First-principles data

At the HSE06 level, MgAl3SiAs5 [C2221] shows a computed minimum direct band gap of 2.17 eV. At the r2SCAN level, AgTi2S4 [C2/m] shows a formation enthalpy of -1.27 eV atom⁻¹. At the r²SCANh level, Ca2TiSnO6 [R3] shows a formation enthalpy of -2.93 eV atom⁻¹. According to PBE, CdPd3O4 [Pm-3n] has a volume per atom of 12.3 Å³/atom. Experimentally, CdPd3O4 (Pm-3n) has a volume of 11.83 Å³/atom (diffraction). At the r2SCAN level, lithium metaarsenate (LiAsO3) [C2/c] shows a volume per atom of 11.6 Å³/atom. Measurements on LiAsO3 (C2/c) find a volume of 11.80 Å³/atom (diffraction). At the r²SCAN+U level, NaCa3FeO5 [C2/m] shows a computed minimum direct band gap of 1.11 eV. According to r2SCAN, EuPd2Sb2 [P4/nmm] has a net magnetic moment μ of 0.00 μB/atom. According to PBE, Rb2CuTaSe4 [Fddd] has a density ρ of 4.63 g/cm^3, an energy above the lowest-energy combination of other phases of -129 meV per atom and a cohesive energy E_c of 3.94 eV atom⁻¹.